According to HSE06@PBE, a 2D slab of trigonal HfSSe (P3m1, No. 156) (3 monolayers) has a computed band gap of 1.44 eV. At the PBE+D3(BJ) level, InTe (R3m) shows a volume of 34.8 Å³ per atom. In the lab, InTe (Fm-3m) shows a volume of 29.22 Å³/atom (diffraction). At the DFT-PBE level, the (100) surface of HfO2 (Pca21) (5.3 Å film) shows a computed band gap of 4.18 eV. Experiment gives bulk HfO2 (monoclinic, P21/c) a band gap of 6.0 eV (approximate). At the DFT-PBEsol level, the (001) surface plane of tetragonal SnGeO₄ (P4̄2₁m, No. 113) (12.2 Å thick) shows an electron affinity of 5.83 eV. At the DFT-PBEsol level, triclinic SiO₂ (P1, No. 1) shows a lattice constant a of 4.938 Å, a lattice constant b of 7.110 Å and a lattice constant c of 7.120 Å. At the MACE-MPA-0 (machine-learned potential) level, orthorhombic IrNiSi₂ (Pmc2₁, No. 26) (remark: without LO-TO splitting) shows a highest zone-center phonon of 403 cm⁻¹. According to PW91, the (112̄0) surface plane of rhombohedral AgInTe₂ (R3m, No. 160) (6.6 Å thick) (remark: doubtful: it includes the strain energy of another functional's geometry) has a surface energy of 0.10 J/m². According to DFT (r2SCAN), monoclinic Ge₂Sb₂Se₅ (Cm, No. 8) has a computed band gap of 0.00 eV. According to WC, a sheet of Hf3SnS6Se2 (remark: doubtful: it includes the strain energy of another functional's geometry) has an energy of mixing from Sn2S3Se and Hf2S3Se as such sheets of 42.02 meV/atom. According to vdW-DF-C09, S on the Se site (S_Se) in cubic Cd₃ZnSe₄ (P4̄3m, No. 215) (site fraction 1/16) (remark: doubtful: it includes the strain energy of another functional's geometry) has a substitution energy of -0.62 eV. According to DFT-PBEsol, the (101̄0) surface plane of wurtzite InAs (14.9 Å thick) has an ionization energy of 4.86 eV. In the lab, InAs (F-43m) shows an ionisation energy of 5.42 eV. At the SevenNet-0 (machine-learned potential) level, the (112̄0) surface plane of trigonal AlYO₃ (P3m1, No. 156) (5.0 Å thick) shows a surface energy of 0.27 J/m². At the DFT-PBE level, the (112̄0) surface plane of hexagonal TaPbS₂ (P6₃/mmc, No. 194) (8.2 Å thick) shows a computed band gap of 0.00 eV. In the lab, bulk TaPbS2 (P63/mmc) shows a band gap of 0 eV (a metal, no gap). According to DFT-PBEsol, a (110) slab of Ta (thickness ≈ 14 Å, Au substituted for the outermost Ta) has a density of states within about 0.2 eV of the Fermi level of 1.025 states/eV per atom. According to DFT-PBE, monoclinic Co₁₀Ag₃Pd (Pm, No. 6) has a magnetic moment of 1.23 μB per atom. At the DFT (LDA) level, ScAlN2 (R-3m) shows a volume of 9.5 Å³ per atom.